Calculated properties

## MnTa2F12, sheet
hybrid DFT (HSE06) results
conduction band minimum below the vacuum level: 3.6 eV

## ordered Si2.5Sn1.5C [Cm]
MS-B86bl results
D(E) averaged from about 0.4 eV below to about 0.4 eV above E_F: 0.229 states/eV per atom

## Bi2Se2ClI [P3m1], Ti substituting for Bi (6-fold site), 1 in 8
r2SCAN+D3(BJ) results
unit-cell edge length a: 4.128 Å
c-axis lattice parameter: 12.80 Å
mean dopant-site bond length (CN = 6): 2.577 Å
change in average atomic volume: -2.329 %

## delafossite ScCuO2 [R-3m], point defect Cd_{Cu}, 1 in 7
DSH results
remark: doubtful: a missing or small moment may come from starting with too little spin, or none
theoretical width of the largest electronic gap close to E_F: 2.118 eV
total spin moment m_s of the cell: 0.000 μB
largest atomic spin magnetic moment: 0.000 μB
expt.: undoped ScCuO2 (3-layer polytype, R-3m): optical gap = 3.88 eV (powder, UV-vis absorption spectra)

## (010)-oriented Sc2AlNbO7 surface [Cm], 8.9 Å film
HSEsol results
theoretical minimum direct band gap: 5.459 eV

## Sr8Sb5Te [I-4], neutral point defect V_{Sr} (site 2 of 2), 28-atom cell
DFT (r2SCAN) results
average nearest-neighbor outward relaxation at the defect site: -0.058 Å
maximum atomic displacement in the host lattice: 0.463 Å

## (101)-oriented MoPt surface [P4/mmm], 6.8 Å film
r2SCAN+SOC results
vacuum work function: 5.2 eV

## Pt8PdCu2 [C2/m]
hybrid DFT (HSE06) results
theoretical band-gap energy: 0.0 eV

## Ta2NbMo2S10 [Cm]
rVV10 results
cell volume per atom: 19 A^3/atom

## CsRbK2Na4Se4 [I4mm]
DFT (r2SCAN) results
formation energy from the elements: -1.3 eV atom⁻¹

## YPt2Pd3 [C2/m]
SG4 results
D(E) averaged from about 0.4 eV below to about 0.4 eV above E_F: 0.855 states/eV per atom

## Ta2NbSe6H3 [Cm]
r2SCAN+D3(BJ) results
bulk modulus B: 54 GPa